First-principles data

[PET-OMat-S+D3(BJ) (machine-learned potential)] GaBP2 [#160], -4.5% biaxial strain in the (0001) plane, other dimensions held (remark: without LO-TO splitting): highest optical phonon frequency at Γ = 756 1/cm
[rigid-ion Morse (force field)] ordered Mg0.5Zn0.5O [#115] (remark: without LO-TO splitting): highest optical phonon frequency at Γ = 667 1/cm
[PET-OMAD-S (machine-learned potential)] Cs2CuAlCl6 [#123] (remark: without LO-TO splitting): highest optical phonon frequency at Γ = 461 1/cm
[GFN1-xTB (tight binding)] GaAl4P4As [R3m] (remark: without LO-TO splitting): highest optical phonon frequency at Γ = 424 1/cm
[PET-OMat-S (machine-learned potential)] ordered Ge2.5Si0.5N4 [#166] (remark: without LO-TO splitting): highest optical phonon frequency at Γ = 808 1/cm
[PET-OMAD-S (machine-learned potential)] PbCdSSe [#160] (remark: without LO-TO splitting): highest optical phonon frequency at Γ = 207 1/cm
[PET-OMAD-S (machine-learned potential)] Ga7N4P3 [#160] (remark: without LO-TO splitting): highest optical phonon frequency at Γ = 639 1/cm
[PBE+D3(BJ)] ordered Mg0.5Zn0.5Cl2 [#10], on the lattice of CdZnCl4 (remark: without LO-TO splitting): highest optical phonon frequency at Γ = 308 1/cm
[PET-OMat-S (machine-learned potential)] Sc2InYN4 [#65] (remark: without LO-TO splitting): highest optical phonon frequency at Γ = 599 1/cm
[LDA] rock-salt TiN [Fm-3m], +1% uniaxial strain along [001] (remark: without LO-TO splitting): highest optical phonon frequency at Γ = 557 1/cm
[r²SCAN+D4] In3AlAs3Bi [#38] (remark: without LO-TO splitting): highest optical phonon frequency at Γ = 301 1/cm
[r²SCAN] WC-type niobium mononitride [#187] (remark: without LO-TO splitting): highest optical phonon frequency at Γ = 534 1/cm
[PBEsol] ScZnInO4 [#160], +2% biaxial strain in the (0001) plane (remark: without LO-TO splitting): highest optical phonon frequency at Γ = 601 1/cm
[EAM (force field)] TiNiCuAl [#99] (remark: doubtful: it relaxed to a cell whose proportions differ from the given one's by over 8%; without LO-TO splitting): highest optical phonon frequency at Γ = 286 1/cm
[MACE-MPA-0+D3(BJ) (machine-learned potential)] zirconium silicon sulfide [#129] (remark: without LO-TO splitting): highest optical phonon frequency at Γ = 351 1/cm [experimental value: highest zone-centre phonon = 347 cm⁻¹ (tetragonal PbFCl-type, single crystal, 300 K, Raman spectroscopy)]
[PBE] RbPb2PBr2 [#187], -1% biaxial strain in the (0001) plane (remark: without LO-TO splitting): highest optical phonon frequency at Γ = 208 1/cm
[CHGNet 0.3.0 (machine-learned potential)] MnCoW2O8 [P2] (remark: without LO-TO splitting): highest optical phonon frequency at Γ = 770 1/cm
[EAM (force field)] NiPtAl6 [P-6m2] (remark: without LO-TO splitting): highest optical phonon frequency at Γ = 260 1/cm
[PBE] silver(I,III) oxide [#14], -0.8% biaxial strain in the (001) plane (remark: without LO-TO splitting): highest optical phonon frequency at Γ = 517 1/cm
[LDA] In3NP2 [#156] (remark: without LO-TO splitting): highest optical phonon frequency at Γ = 507 1/cm
[MACE-MPA-0 (machine-learned potential)] Pb3GeSn2 [#44] (remark: without LO-TO splitting): highest optical phonon frequency at Γ = 149 1/cm
[PET-OMAD-S (machine-learned potential)] Li2IrCd [#216] (remark: without LO-TO splitting): highest optical phonon frequency at Γ = 373 1/cm
[PET-MAD-S 1.6 (machine-learned potential)] Ge2CO2, free-standing 2D crystal, +3% biaxial strain in its plane (remark: without LO-TO splitting): highest optical phonon frequency at Γ = 794 1/cm
[PET-MAD-S 1.6 (machine-learned potential)] CdRuP2 [#160] (remark: without LO-TO splitting): highest optical phonon frequency at Γ = 434 1/cm